{"formula": "Ba2Fe2OSe2Cl2", "sg": "I4/mmm", "xc": "DFT (r2SCAN)", "N(E) within ~0.2 eV of E_F [states/eV per atom]": 0.278, "spin polarisation in the vicinity of the Fermi level [%]": -97.18, "modulus of rigidity (Hill average) [GPa]": 20.83, "Young's modulus (Voigt–Reuss–Hill average) [GPa]": 55.82, "C11 [GPa]": 84.08, "C12 [GPa]": 76.87}
{"formula": "RhRu7", "sg": "Fm-3m", "xc": "hybrid DFT (HSE06)", "V/N [Å3/atom]": 13.3}
{"formula": "C5H3I2N", "sg": "Fmm2", "case": "+0.75% uniaxial strain along [100]", "xc": "rVV10", "calculated electronic band gap [eV]": 2.62}
{"formula": "4Hc-TaSe2", "sg": "P63mc", "xc": "r2SCAN+rVV10", "N(E) within ~0.4 eV of E_F [states/eV per atom]": 0.634}
{"formula": "ZrHf3N4", "sg": "Cmmm", "xc": "MACE-MPA-0 (machine-learned potential)", "modulus of rigidity (Hill average) [GPa]": 129.2, "Young's modulus (Voigt–Reuss–Hill average) [GPa]": 334.8, "ν_VRH": 0.295, "polycrystalline longitudinal sound velocity [km s⁻¹]": 6.083, "isotropic aggregate V_S [km s⁻¹]": 3.280, "θ_D from the mean sound velocity [K]": 478.9}
{"formula": "Si13C", "sg": "Imm2", "case": "at 10 gigapascals", "xc": "DFT (r2SCAN)", "calculated electronic band gap [eV]": 0.00}
{"formula": "Ba2GeSe4", "sg": "P21/m", "case": "(100) in-plane biaxial strain of +2%", "xc": "DFT (r2SCAN)", "V/N [Å3/atom]": 32.0, "lab value": "unstrained Ba2GeSe4 (P21/m): volume 30.72 Å³/atom (diffraction)"}
{"formula": "C3H20N4S10", "sg": "Fmm2", "case": "at 0.5 gigapascals", "xc": "rVV10", "remark": "without LO-TO splitting", "maximum zone-center phonon frequency (no LO-TO splitting) [1/cm]": 3075}
{"formula": "C5H5Cl3Ti", "sg": "P21/m", "case": "at 0.5 gigapascals", "xc": "r2SCAN+D3(BJ)", "cell length a [angstrom]": 6.390, "lattice parameter b [angstrom]": 10.27, "c-axis lattice parameter [angstrom]": 6.455, "mass per unit volume [g/cm3]": 1.927, "average nearest-neighbor distance [angstrom]": 1.407, "minimum distance from Ti to its nearest neighbors [angstrom]": 2.227, "lab value": "C5H5Cl3Ti (P21/m): a = 6.589, b = 10.395, c = 6.69 Å (296 K, X-ray diffraction, on the paper's own axes)"}
{"formula": "AuCu4Mg3Zn", "sg": "Fmm2", "xc": "DFT (r2SCAN)", "remark": "doubtful: the k-mesh, or the interpolation on it, may be too coarse", "N(E) within ~0.2 eV of E_F [states/eV per atom]": 0.281}
{"formula": "NaCaIrH6", "sg": "P4/nmm", "xc": "DFT (r2SCAN)", "energy relative to the ordered F-43m structure [meV per atom]": 9.024}
{"formula": "Fe3Au8", "sg": "C2/m", "case": "at the lattice parameters of Fe3Pd8", "xc": "DFT (r2SCAN)", "magnetic moment per atom [Bohr magnetons per atom]": 0.89}
{"formula": "LaPt3Ge", "sg": "P4mm", "xc": "HISS", "remark": "without LO-TO splitting", "maximum zone-center phonon frequency (no LO-TO splitting) [1/cm]": 289}
{"formula": "Ba3NiO4", "sg": "R-3c", "case": "+1% biaxial strain in (0001), no Poisson relaxation", "xc": "hybrid DFT (HSE06)", "maximum site-projected spin moment [Bohr magnetons]": 1.481}
{"formula": "C2N2Se", "sg": "Cmce", "case": "at 8 gigapascals", "xc": "HSE06+D3(BJ)", "calculated min. direct gap [eV]": 3.906}
{"formula": "Sr2Zn2As3", "sg": "C2/m", "xc": "hybrid DFT (HSE06)", "calculated min. direct gap [eV]": 0.743}
{"formula": "AuPF6", "sg": "F-43m", "xc": "DFT (PBEsol)", "mass per unit volume [g/cm3]": 4.930, "average nearest-neighbor distance [angstrom]": 1.773, "cell length a [angstrom]": 7.723, "shortest Au nearest-neighbor distance [angstrom]": 2.747}
{"formula": "Mg2Hg3Zn2Te7", "sg": "R3m", "case": "-2.25% biaxial strain in (10-10), no Poisson relaxation", "xc": "SevenNet-0+D3(BJ) (machine-learned potential)", "strain energy E_s [meV per atom]": 10.19, "average of the two in-plane principal stresses (tension taken as positive) [GPa]": -2.378}
{"formula": "Co2PtPd", "sg": "P4/mmm", "case": "spins alternating (100) planes", "xc": "LDA (VWN)", "calculated electronic band gap [eV]": 0.00}
{"formula": "In3GaAl4SbAs7", "sg": "Pm", "case": "(100) in-plane biaxial strain of +1.2%", "xc": "hybrid DFT (HSE06)", "V/N [Å3/atom]": 26.0}
{"formula": "Ba2BiH", "sg": "P4/nmm", "xc": "DFT (PBEsol)", "C13 [GPa]": 12.51, "C33 [GPa]": 76.55, "C44 [GPa]": 14.83, "ν_VRH": 0.230, "polycrystalline longitudinal sound velocity [km s⁻¹]": 3.030, "isotropic aggregate V_S [km s⁻¹]": 1.795}
{"formula": "γ''-NbNi3", "sg": "I4/mmm", "case": "+2% [001] uniaxial strain", "xc": "AM05", "calculated electronic band gap [eV]": 0.00}
{"formula": "Ca2In", "sg": "Pnma", "case": "(001) in-plane biaxial strain of +2%", "xc": "optB88-vdW", "N(E) within ~0.4 eV of E_F [states/eV per atom]": 0.830, "strain energy E_s [meV per atom]": 4.583, "average of the two in-plane principal stresses (tension taken as positive) [GPa]": 1.100}
{"formula": "SrMgHg2In2", "sg": "P-3m1", "case": "at the lattice parameters of SrMgAg2In2", "xc": "hybrid DFT (HSE06)", "calculated electronic band gap [eV]": 0.00}
{"formula": "CdPb4Se5", "sg": "I4/mmm", "case": "+2% biaxial strain in the (110) plane", "xc": "DFT (r2SCAN)", "V/N [Å3/atom]": 29.5}
{"formula": "Sr2PbS3", "sg": "Immm", "xc": "hybrid DFT (HSE06)", "calculated electronic band gap [eV]": 2.88}
{"formula": "TaRuFeIn", "sg": "F-43m", "xc": "DFT (PBEsol)", "V/N [Å3/atom]": 14.8}
{"formula": "HfTi3SiC2", "sg": "Cmcm", "xc": "DFT (r2SCAN)", "N(E) within ~0.4 eV of E_F [states/eV per atom]": 0.434}
{"formula": "C2H4N2S2", "sg": "P21/c", "case": "at 2 gigapascals", "xc": "GW (G₀W₀@r2SCAN)", "calculated min. direct gap [eV]": 4.011}
{"formula": "YCuSi", "sg": "P4/nmm", "xc": "BEEF-vdW", "calculated electronic band gap [eV]": 0.00}
{"formula": "CaMgPH", "sg": "R-3m", "case": "(0001) in-plane biaxial strain of +2%", "xc": "hybrid DFT (HSE06)", "perpendicular strain ε_⊥ along the (0001) normal [%]": -1.267}
{"formula": "OsO4 (osmium tetroxide)", "sg": "I-42m", "case": "at 1 gigapascals", "xc": "r2SCAN+D3(BJ)", "remark": "doubtful", "hole effective mass (harmonic mean over directions) [m_e]": 4.042}